Simulation summary

Q: What does r²SCAN+U give for Y4MnN5 (space group C2/m, #12)?
A: The maximum local magnetic moment is 3.24 μB, the μ_0M_s is 0.00 T and the FM stabilisation energy against the most favourable competing order is -159 meV per magnetic atom.

Q: What does r2SCAN give for Rb7NaGe6Si2 (space group Pa-3, #205)?
A: The ΔH_f is -0.3 eV/atom.

Task: estimate the HSE06 result for BiPaO4 (space group I4_1/amd, #141).
Answer: calculated lowest direct bandgap 3.78 eV, ρ_calc 10.35 g/cm³ and signed distance to the hull of all other phases (positive above) 20 meV/atom

Q: What does r2SCAN give for La2MnN2 (space group I4/mmm, #139)?
A: The ρ_calc is 6.64 g/cm³, the signed distance to the hull of all other phases (positive above) is -46 meV/atom, the cohesive energy (E_coh) is 5.40 eV/atom and the total DOS at the Fermi energy is 0.22 per eV per atom.

Task: estimate the r²SCAN+U result for Be4Co3Al5O16 (space group Pm, #6).
Answer: ρ_calc 4.40 g/cm³ and signed distance to the hull of all other phases (positive above) 27 meV/atom

Q: What does HSE06 give for Y3RuO7 (space group C222_1, #20)?
A: The calculated lowest direct bandgap is 2.45 eV.

Q: What does r2SCAN give for α-AlF3?
A: The volume is 11 A^3/atom.
In the lab, it shows a volume of 10.90 Å³/atom (diffraction).

Task: estimate the r²SCAN+U+rVV10 result for NiSc2SbO6 (space group R3).
Answer: ΔH_f -2.7 eV/atom

Q: What does r2SCAN give for Al4Ge3 (space group P2/m, #10)?
A: The calculated bandgap is 0.0 eV.

Task: estimate the r²SCAN+rVV10 result for La2Mg2Te5 (space group R-3m, #166).
Answer: magnetic moment per atom 0.0 μ_B/atom

Q: What does r2SCAN give for ScBeAlC2 (space group P3m1)?
A: The ρ_calc is 3.37 g/cm³, the signed distance to the hull of all other phases (positive above) is -39 meV/atom and the cohesive energy (E_coh) is 5.87 eV/atom.

Task: estimate the r²SCAN+rVV10 result for the (321) surface of Cr2Se2S (space group P-1).
Answer: surface formation energy 0.8 J m⁻²

Q: What does r²SCAN+rVV10 give for SiO2 (space group R-3, #148)?
A: The modulus of rigidity is 14 GPa and the elastic modulus (E) is 30 GPa.
Experiment gives SiO2 (amorphous, fused quartz) a shear modulus of 31.2 GPa (298 K). Experiment gives SiO2 (quartz, P3121) a Young's modulus of 76 GPa (single crystal, whisker, along whisker axis).

Q: What does r2SCAN give for Hf2TiO6 (space group C2/c, #15) (non-spin-polarized)?
A: The ΔH_f is -3.6 eV/atom.

Q: What does r²SCAN+rVV10 give for GaNbMoO7 (space group Pc, #7)?
A: The volume is 11 A^3/atom.

Task: estimate the r²SCAN+U+rVV10 result for Mn2F5 (space group C2/c).
Answer: magnetic moment per atom 0.0 μ_B/atom

Q: What does r²SCAN+rVV10 give for the (101) face of Mo3Co4ZnGe4 (space group I-42m, #121) (non-spin-polarized) (remark: may be polar)?
A: The surface formation energy is 2.7 J m⁻².

Q: What does PBEsol give for Co3Ni4B3 (space group P6_3mc, #186)?
A: The maximum local magnetic moment is 1.03 μB, the μ_0M_s is 0.41 T, the spin polarization ratio at the Fermi energy (absolute value) is 17 % and the FM stabilisation energy against the most favourable competing order is 15 meV per magnetic atom.

Q: What does LDA against the same mixture relaxed again give for FeCoAu2 (space group P4/mmm, #123) (compare: mixture)?
A: The E(compound) − E(competing-phase mixture) in DFT-LDA is 223 meV/atom.

Task: estimate the r²SCAN+U result for Ni2InGaO5 (space group Pbam, #55).
Answer: maximum local magnetic moment 1.69 μB, μ_0M_s 0.00 T and FM stabilisation energy against the most favourable competing order -5 meV per magnetic atom

Q: What does r²SCAN+rVV10 give for La2FeTe4 (space group I-4m2, #119)?
A: The volume is 33 A^3/atom.

Task: estimate the r2SCAN result for Co2Pd7Te6 (space group C2, #5).
Answer: maximum local magnetic moment 1.80 μB, μ_0M_s 0.00 T, spin polarization ratio at the Fermi energy (absolute value) 0.00 % and FM stabilisation energy against the most favourable competing order -46 meV per magnetic atom

Task: estimate the G0W0 with spin-orbit coupling result for LiSrLaAs2 (space group P63mc).
Answer: calculated bandgap 1.2 eV

Q: What does r2SCAN give for cristobalite-type BAsO4 (space group I-4, #82)?
A: The bulk elastic modulus is 58 GPa.
When it is measured, the bulk modulus is 49 GPa (powder, high-pressure X-ray diffraction).